compound; symmetry; system; method; volume [Å³ per atom]; measured
fergusonite NbYO4; C2/c; -; hybrid DFT (HSE06); 12; volume 12.36 Å³/atom (diffraction)
orthorhombic FeHfSi; Pnma; -; DFT (r2SCAN); 15; -
hexagonal Cu2Pt3Ba; P6/mmm; -; DFT-LDA; 17; -
monoclinic TeSe5; C2; -; r²SCAN+rVV10; 28; -
triclinic V2P4S13; P-1; -; r²SCAN+rVV10; 23; volume 23.14 Å³/atom (diffraction)
orthorhombic AlBaF5; P212121; -; DFT (r2SCAN); 13; volume 13.55 Å³/atom (diffraction)
orthorhombic AgCaAsO4; Cmcm; -; r²SCANh; 14; -
Co2Ga3; P-3m1; -; DFT (r2SCAN); 13; -
orthorhombic GaCuSeS; I212121; -; r²SCANh; 20; -
cubic perovskite SrGeO3; -; -; r²SCANh; 11; SrGeO3 (C2/c): volume 15.91 Å³/atom (293 K, diffraction)
monoclinic Cu12OsO16P3; Cm; -; r²SCANh; 12; -
rhombohedral Al3CuHf2; R-3m; -; DFT (r2SCAN); 16; -
orthorhombic PdNa2S2; Cmc21; -; optB86b-vdW; 20; -
wurtzite LiBr; -; -; HSE06+D3; 23; LiBr (Fm-3m): volume 20.81 Å³/atom (diffraction)
CdInAsS; R3m; -; r²SCANh; 27; -
Sr7SnTa32O88; P312; -; DFT (r2SCAN); 13; -
cuspidine-type Ga2La4O9; -; -; hybrid DFT (HSE06); 16; volume 16.34 Å³/atom (diffraction)
tetragonal Cu2AgAsTe4; I-4; -; r²SCAN+rVV10; 28; -
matlockite-type BaBrF; P4/nmm; no spin; r²SCAN+rVV10; 25; BaBrF (P4/nmm): volume 25.20 Å³/atom (diffraction)
triclinic LiGeSbTe3; P1; -; r²SCANh; 29; -
orthorhombic Ta2Si; Pnma; -; DFT (r2SCAN); 16; -
cubic Al16Ni7Hf6; Fm-3m; -; DFT (r2SCAN); 15; -
orthorhombic GaSm3S6; Pnnm; -; DFT (r2SCAN); 21; -
Zn3GaO3N; P3m1; -; DFT (r2SCAN); 12; -
B2 CsF; -; -; DFT (r2SCAN); 24; CsF (Fm-3m): volume 27.11 Å³/atom (diffraction)
orthorhombic HfSrO3; Pnma; -; SCAN; 14; -
triclinic Be6Cd23GeSe30; P1; -; HSEsol; 25; -
defect chalcopyrite In2HgTe4; -; -; r²SCAN+rVV10; 35; volume 33.81 Å³/atom (diffraction)
orthorhombic RuRhO4; Cmmm; -; DFT (r2SCAN); 10; -
Cu3VSe2S2; Cmm2; -; hybrid DFT (HSE06); 21; -
rhombohedral AlFe8Ta2Ti; R3m; -; DFT (r2SCAN); 13; -
Sc2OsZn; Fm-3m; -; DFT (r2SCAN); 17; -